Computed values

Within LAK, Li2TaNbO6 (lithium tantalum niobium oxide) [Pmm2, orthorhombic] is found to have a theoretical band gap E_g of 3.20 eV. Within optB88-vdW, ScTaCl8 (scandium tantalum chloride) [P2, monoclinic] is found to have a theoretical band gap E_g of 1.98 eV. Within r²SCAN, SnPbSi4Ge6 [Pm, monoclinic] ((010)-plane biaxial strain: -3%) is found to have a theoretical band gap E_g of 0.16 eV. Within HSE06@PBE, Ge5SiN8 [Pm] (-1% uniaxial strain along [001]) is found to have a theoretical band gap E_g of 3.79 eV. Ga2AlPAs2 [Cm, monoclinic] ((001)-plane biaxial strain: +1%) was studied in PBEsol, where its theoretical band gap E_g equals 1.14 eV. Within HSE06, GaAl2AsSb2 [P3m1] is found to have a theoretical band gap E_g of 0.72 eV. Within PBE, Cr2O3 (chromium oxide) [R-3c, rhombohedral] (ε_biax = +1% in the (11-20) plane, all other strains zero) is found to have a theoretical band gap E_g of 1.77 eV. In the lab, unstrained Cr2O3 (R-3c) shows a band gap of 3.4 eV. NaLaTi2O6 (sodium lanthanum titanium oxide) [I-42m, tetragonal] was studied in PBE0, where its theoretical band gap E_g equals 4.34 eV. Pr2TiAlO6 [R-3] (+1% uniaxial strain along [0001]) was studied in r²SCAN, where its theoretical band gap E_g equals 0.00 eV. CuO (copper oxide) [P42/mmc, tetragonal] ((001)-plane biaxial strain: -2.25%) was studied in PBE, where its theoretical band gap E_g equals 0.00 eV. Cd2SeTe [P-4m2] was studied in PBEsol, where its theoretical band gap E_g equals 0.40 eV. Within PBEsol, cubic WO3 (uniaxially strained by -3% along [110]) is found to have a theoretical band gap E_g of 0.51 eV. Measurements on unstrained WO3 (phase not stated) find a band gap of 2.8 eV (indirect, approximate). Al2NP [P3m1, trigonal] was studied in rSCAN (remark: doubtful: so small a gap may close between the k-points), where its theoretical band gap E_g equals 0.02 eV. Within HSE06@PBE, InGa3N4 (indium gallium nitride) [P-4m2, tetragonal] ((001)-plane biaxial strain: +1.2%) is found to have a theoretical band gap E_g of 2.00 eV. As measured, InGa3N4 (alloy, P63mc) has a band gap of 2.55 eV (film, 105 nm, 295 K, optical transmission). Within HSE06, zinc-blende AlN is found to have a theoretical band gap E_g of 4.59 eV. When it is measured, the band gap is 5.4 eV (zincblende, indirect). the Ba-Zr-Ni-Sn compound BaZrNi8Sn2 [Cmmm, orthorhombic] was studied in PBE, where its theoretical band gap E_g equals 0.00 eV. Within HSE06@PBE, β-GaN (uniaxially strained by +2.25% along [111]) is found to have a theoretical band gap E_g of 2.56 eV. Experimentally, unstrained GaN (zinc-blende, F-43m) has a band gap of 3.27 eV (approximate value). Within PBE+rVV10L, orthorhombic La2Ti2O7 [Cmc21, orthorhombic] is found to have a theoretical band gap E_g of 2.82 eV. Experimentally, La2Ti2O7 (P21) has an optical gap of 4.0 eV. Within PBE, InSb-IV [Cmcm] (+0.8% uniaxial strain along [001]) is found to have a theoretical band gap E_g of 0.00 eV. In experiments on unstrained InSb (zincblende, F-43m), the band gap is 0.18 eV (298 K). Hf3GeO8 [P-4m2, tetragonal] (at the lattice parameters of Hf3ZrO8) was studied in GW (G0W0@PBE), where its theoretical band gap E_g equals 1.89 eV. NbCrN [P4/nmm] was studied in WC, where its theoretical band gap E_g equals 0.00 eV. Mg2ZrTiO6 (magnesium zirconium titanium oxide) [P4/mmm, tetragonal] was studied in HSE06, where its theoretical band gap E_g equals 2.45 eV. Within PBE+D3(BJ), GaAlO3 (gallium aluminum oxide) [R32, rhombohedral] (R32 configuration, 12% heteroatomic pairs) is found to have a theoretical band gap E_g of 4.05 eV. Measurements on GaAlO3 (alloy, R-3c) find a band gap of 6.45 eV (film, XPS energy-loss onset). Within HSE06@PBE, wurtzite CdS [P63mc] (-1% biaxial strain in the (10-10) plane) is found to have a theoretical band gap E_g of 2.13 eV. In experiments on unstrained CdS (wurtzite, P63mc), the band gap is 2.53 eV (300 K).